Crystal, Space group, Case, Method, Result, measured
Mn6Mg3Ge5, #176, -, GGA-PBE, lattice parameter a 6.575 Å; lattice parameter c 12.09 Å, -
CaFeSi2O6, C2/c, -, r²SCAN, lattice parameter a 9.865 Å; unit cell dimension b 8.983 Å; lattice parameter c 5.230 Å; calculated density 3.668 g/cc; average nearest-neighbor distance 1.735 Å; lattice parameter β (conventional cell) 104.2 degrees, "a = 9.845, b = 9.029, c = 5.245 Å (single crystal, 298 K, single-crystal X-ray diffraction, on the paper's own axes), density 3.55 g/cm³ (hedenbergite (monoclinic pyroxene))"
Sn4S2TeSe, #6, "(001) biaxial strain, ε = -2.4%", rVV10, lattice parameter a 4.586 Å; unit cell dimension b 4.123 Å; lattice parameter c 11.88 Å; calculated density 5.511 g/cc; average nearest-neighbor distance 2.748 Å; shortest S–X distance (X in the first shell) 2.694 Å, -
Hf2ScLaO7, #5, -, GGA-PBEsol, lattice parameter a 6.900 Å; unit cell dimension b 9.145 Å; lattice parameter c 5.450 Å; calculated density 6.359 g/cc; average nearest-neighbor distance 2.006 Å; lattice parameter β (conventional cell) 97.44 degrees, -
CdLiB2, #187, 6 GPa, GGA-PBE, lattice parameter a 4.100 Å; lattice parameter c 3.217 Å; calculated density 4.998 g/cc; average nearest-neighbor distance 1.988 Å; average Cd-site bond length (3 nearest neighbors) 2.367 Å, -
ScFe3Mn3Sn6, P6mm, -0.75% biaxial strain in the (0001) plane, GGA-PBE, lattice parameter a 5.366 Å; lattice parameter c 8.983 Å; calculated density 8.078 g/cc; average nearest-neighbor distance 2.732 Å; shortest Sn–X distance (X in the first shell) 2.703 Å; distance from tin to the furthest atom in its first coordination sphere 3.064 Å, -
PdNi, #164, -, GGA-PBE, lattice parameter a 2.680 Å; lattice parameter c 12.84 Å; calculated density 10.29 g/cc; average nearest-neighbor distance 2.555 Å; shortest Pd–X distance (X in the first shell) 2.631 Å; distance from palladium to the furthest atom in its first coordination sphere 2.837 Å, -
VTiO4, #119, "(001) biaxial strain, ε = +3.6%", GGA-PBE, lattice parameter a 3.907 Å; lattice parameter c 9.132 Å; calculated density 3.878 g/cc; average nearest-neighbor distance 1.949 Å; shortest O–X distance (X in the first shell) 1.920 Å; distance from oxygen to the furthest atom in its first coordination sphere 1.987 Å, -
TiHfSe2Te2, -, 2D sheet, GGA-PBE, lattice parameter a 3.762 Å; unit cell dimension b 6.536 Å; average nearest-neighbor distance 2.670 Å; thickness excluding van der Waals radii 3.355 Å; shortest Se–X distance (X in the first shell) 2.575 Å; distance from selenium to the furthest atom in its first coordination sphere 2.645 Å, -
Al4AsSb3, #121, "(001) biaxial strain, ε = +2.4%", GGA-PBEsol, lattice parameter a 6.192 Å; lattice parameter c 11.77 Å; calculated density 4.033 g/cc; average nearest-neighbor distance 2.575 Å; shortest Al–X distance (X in the first shell) 2.509 Å; distance from aluminum to the furthest atom in its first coordination sphere 2.704 Å, -
Ir5MnSc2B2, #127, -, GGA-PBE, lattice parameter a 9.390 Å; lattice parameter c 3.082 Å, "a = 9.405, c = 3.043 Å (Ti3Co5B2 type, 298 K)"
Cr2AgLi3O6, #12, -, PBE+U, lattice parameter a 5.140 Å; unit cell dimension b 9.051 Å; lattice parameter c 5.412 Å; lattice parameter β (conventional cell) 109.2 degrees, -
fcc Ru, -, -, GGA-PBE, lattice parameter a 3.810 Å; calculated density 12.14 g/cc; average nearest-neighbor distance 2.694 Å, "Ru (hexagonal close packed, P63/mmc): density 12.2 g/cm³"
Ti3CN2, #164, "(0001) biaxial strain, ε = +1.6%", GGA-PBE, lattice parameter a 3.074 Å; lattice parameter c 7.341 Å; calculated density 5.077 g/cc; average nearest-neighbor distance 2.143 Å; shortest Ti–X distance (X in the first shell) 2.138 Å; distance from titanium to the furthest atom in its first coordination sphere 2.181 Å, -
BiAuH4, #65, 4.5 GPa, PBE+D3(BJ), lattice parameter a 6.262 Å; unit cell dimension b 6.716 Å; calculated density 9.857 g/cc; shortest Bi–X distance (X in the first shell) 2.121 Å; distance from bismuth to the furthest atom in its first coordination sphere 2.121 Å; volumetric change -8.968 %, -
HfTiSi4, Amm2, +1% uniaxial strain along [001], GGA-PBEsol, lattice parameter a 3.593 Å; unit cell dimension b 3.575 Å; lattice parameter c 14.02 Å; calculated density 6.246 g/cc; average nearest-neighbor distance 2.519 Å; shortest Ti–X distance (X in the first shell) 2.591 Å, -
ScBN2, #156, 5 GPa, GGA-PBEsol, lattice parameter a 3.000 Å; calculated density 3.587 g/cc; average nearest-neighbor distance 1.677 Å; average B-site bond length (4 nearest neighbors) 1.718 Å, -
Sc5AlN6, C2/m, -0.5% uniaxial strain along [100], GGA-PBE, lattice parameter a 9.895 Å; unit cell dimension b 4.486 Å; lattice parameter c 6.293 Å; calculated density 4.202 g/cc; average nearest-neighbor distance 2.183 Å; shortest Sc–X distance (X in the first shell) 2.201 Å, -
ZnEu2O3, #15, -, PBE+U, lattice parameter a 5.762 Å; unit cell dimension b 10.97 Å; lattice parameter c 11.92 Å; lattice parameter β (conventional cell) 93.80 degrees, -
Sn3Mn2Er12, #139, -, GGA-PBE, lattice parameter a 9.592 Å; lattice parameter c 9.836 Å, -
Cd2SSe, P-4m2, +3% biaxial strain in the (001) plane, GGA-PBEsol, lattice parameter a 4.341 Å; lattice parameter c 5.687 Å; calculated density 5.203 g/cc; average nearest-neighbor distance 2.575 Å; shortest Cd–X distance (X in the first shell) 2.555 Å; distance from cadmium to the furthest atom in its first coordination sphere 2.637 Å, -
Al5Cu4Ag3, #35, 10 GPa, GGA-PBEsol, lattice parameter a 4.708 Å; unit cell dimension b 8.242 Å; lattice parameter c 8.523 Å; calculated density 7.157 g/cc; average nearest-neighbor distance 2.465 Å; shortest Al–X distance (X in the first shell) 2.423 Å, -
GaInO3, #148, uniaxial [1-100] strain of -0.8%, GGA-PBE, lattice parameter a 5.266 Å; lattice parameter c 14.29 Å; calculated density 6.710 g/cc; average nearest-neighbor distance 2.005 Å; shortest O–X distance (X in the first shell) 1.973 Å; distance from oxygen to the furthest atom in its first coordination sphere 2.305 Å, -
PdPt2IrSi4, #6, -, GGA-PBE, lattice parameter a 5.558 Å; unit cell dimension b 3.584 Å; lattice parameter c 6.037 Å; calculated density 11.06 g/cc; average nearest-neighbor distance 2.426 Å; lattice parameter β (conventional cell) 90.41 degrees, -